{"compound": "rhombohedral Ga2ScBN4", "space_group": "R3m", "method": "HSE06+BSE", "refractive index at 589 nm including excitonic effects": 2.513}
{"compound": "triclinic Mg4SeSTe2", "space_group": "P1", "method": "HSE", "atomic volume [Å^3/atom]": 29}
{"compound": "tetragonal InAuNi2", "space_group": "P4/mmm", "method": "RPA@r2SCAN", "ΔEf [eV per atom]": -0.1}
{"compound": "trigonal GeSi2", "space_group": "P-3m1", "system": "+2.4% (0001) biaxial strain", "method": "GGA-PBEsol", "E(ε) − E(0) [meV/atom]": 15.18, "⟨σ∥⟩ (tension positive) [GPa]": 4.623}
{"compound": "cubic GaNiRuLi", "space_group": "F-43m", "method": "DFT-LDA", "atomic volume [Å^3/atom]": 12}
{"compound": "tetragonal SnAl8", "space_group": "I4/mmm", "method": "SCAN+rVV10", "atomic volume [Å^3/atom]": 17}
{"compound": "orthorhombic Al2Ba3Ge2", "space_group": "Immm", "method": "GGA-PBEsol", "ΔEf [eV per atom]": -0.5}
{"compound": "triclinic C16H11ClO", "space_group": "P1", "system": "+1% (001) biaxial strain", "method": "rVV10", "hole conductivity effective mass (directional harmonic mean) [m₀]": 2.696, "E(ε) − E(0) [meV/atom]": 0.136, "⟨σ∥⟩ (tension positive) [GPa]": 0.189}
{"compound": "monoclinic AgCuY2Se4", "space_group": "Pm", "system": "+1.2% (001) biaxial strain", "method": "MACE-MPA-0 (machine-learned potential)", "E(ε) − E(0) [meV/atom]": 2.172, "⟨σ∥⟩ (tension positive) [GPa]": 1.119}
{"compound": "BiSbOS2", "space_group": "P4/nmm", "method": "PBEsol+D3", "remark": "doubtful: it includes the strain energy of another functional's geometry", "ΔEf [eV per atom]": -0.8}
{"compound": "rhombohedral Zn2Co3Nb2", "space_group": "R-3m", "system": "ferromagnetically ordered", "method": "HSE", "remark": "doubtful: it includes the strain energy of another functional's geometry", "ΔEf [eV per atom]": 0.0}
{"compound": "rhombohedral Sr4Se3", "space_group": "R-3m", "method": "PET-OMat-S (machine-learned potential)", "atomic volume [Å^3/atom]": 35}
{"compound": "trigonal CdBa2S3", "space_group": "P-3m1", "measured": "CdBa2S3 (Pnma): volume = 27.77 Å³/atom (diffraction)", "method": "r²SCAN", "atomic volume [Å^3/atom]": 28}
{"compound": "tetragonal Ni2Cu5Co", "space_group": "I4/mmm", "method": "r²SCAN", "mass per unit volume [g/cm3]": 9.149, "mean NN distance [angstrom]": 2.491, "lattice parameter along the a axis [angstrom]": 3.568, "c-axis length [angstrom]": 14.08, "⟨d⟩ from the Co site to its 12 NNs [angstrom]": 2.529}
{"compound": "tetragonal Ca3BaS4", "space_group": "P4/mmm", "method": "r²SCAN", "min. optical phonon freq. at Γ (imag. as negative) [1/cm]": 61.51}
{"compound": "trigonal Ga2AlN2P", "space_group": "P3m1", "method": "r2SCAN-L", "density of states N(E) averaged over approximately EF ± 0.2 eV [states/eV per atom]": 0.052}
{"compound": "Ca2Cr2O5", "space_group": "P4/mmm", "method": "MACE-MPA-0 (machine-learned potential)", "remark": "not the ground state", "Hill shear modulus [GPa]": 48.61, "Young's modulus E in the Hill approximation [GPa]": 129.7, "elastic modulus C11 [GPa]": 226.4, "elastic modulus C12 [GPa]": 174.7, "elastic modulus C13 [GPa]": 66.65, "elastic modulus C33 [GPa]": 163.3}
{"compound": "CsPo", "space_group": "F-43m", "method": "GGA-PBEsol", "density of states N(E) averaged over approximately EF ± 0.2 eV [states/eV per atom]": 5.174, "average Fermi velocity [10⁵ m/s]": 0.544, "E − E(Pbam) [meV/atom]": 706.5}
{"compound": "tetragonal CdLi5Y4La2", "space_group": "I4/mmm", "method": "r²SCAN", "density of states N(E) averaged over approximately EF ± 0.4 eV [states/eV per atom]": 1.087}
{"compound": "monoclinic P3Se2S2", "space_group": "C2/m", "method": "r²SCAN", "computed band-gap energy [eV]": 0.0}
{"compound": "tetragonal NbCrCN", "space_group": "P4/mmm", "method": "GGA-PBEsol", "magnetic moment per atom [μ_B/atom]": 0.0}
{"compound": "rhombohedral HgZn5SSe5", "space_group": "R3", "method": "GGA-PBEsol", "conduction-band effective mass [m₀]": 0.08}
{"compound": "rutile lead dioxide", "system": "+2% (001) biaxial strain", "measured": "unstrained PbO2 (P42/mnm): volume = 13.88 Å³/atom (diffraction)", "method": "GGA-PBEsol", "atomic volume [Å^3/atom]": 15}
{"compound": "C2H6Hg", "space_group": "P21/c", "method": "rVV10", "conduction-band effective mass [m₀]": 0.89}
{"compound": "monoclinic Bi2PbAgTe4", "space_group": "P2/m", "system": "external pressure of 2 GPa", "method": "GGA-PBEsol", "atomic volume [Å^3/atom]": 29}
{"compound": "monoclinic NbOBrI2", "space_group": "C2/m", "method": "r2SCAN+D3(BJ)", "lattice parameter along the a axis [angstrom]": 14.14, "cell parameter along the b axis [angstrom]": 3.849, "c-axis length [angstrom]": 12.21, "mass per unit volume [g/cm3]": 4.999, "mean NN distance [angstrom]": 2.375, "lattice parameter β (conventional cell) [degrees]": 117.7}
{"compound": "rhombohedral TlScK2Cl6", "space_group": "R3", "system": "R3 configuration, 80% heteroatomic pairs", "method": "PBE0-1/3", "computed band-gap energy [eV]": 6.4}
{"compound": "rhombohedral V2TaC2", "space_group": "R-3m", "system": "-0.8% (11-20) biaxial strain", "method": "PET-MAD-S 1.6 (machine-learned potential)", "atomic volume [Å^3/atom]": 11}
{"compound": "trigonal Li3FrS2", "space_group": "P-3m1", "method": "GGA-PBEsol", "bulk modulus K [GPa]": 8}
{"compound": "cubic lanthanum aluminate", "measured": "LaAlO3 (perovskite, R-3c): formation enthalpy = -1801.6 kJ/mol (298 K)", "method": "r²SCAN", "ΔEf [eV per atom]": -3.7}
{"compound": "tetragonal tellurium dioxide (TeO2)", "space_group": "P42/mbc", "measured": "TeO2 (P41212): volume = 14.66 Å³/atom (diffraction)", "method": "PET-OMat-S+D3(BJ) (machine-learned potential)", "atomic volume [Å^3/atom]": 16}
{"compound": "monoclinic Au3AgPd4V4", "space_group": "C2", "system": "+1% biaxial strain in (001), no Poisson relaxation", "method": "GGA-PBEsol", "remark": "doubtful", "magnetic moment per atom [μ_B/atom]": 0.0}